| compound | symmetry | functional | volume [Å³ per atom] | lab value |
|---|---|---|---|---|
| U₂Ir | C2/m, monoclinic | r2SCAN | 19.7 | - |
| LiMnVO₄ | Cmcm, orthorhombic | r²SCAN+U | 11.3 | volume = 11.45 Å³/atom (297 K, diffraction) |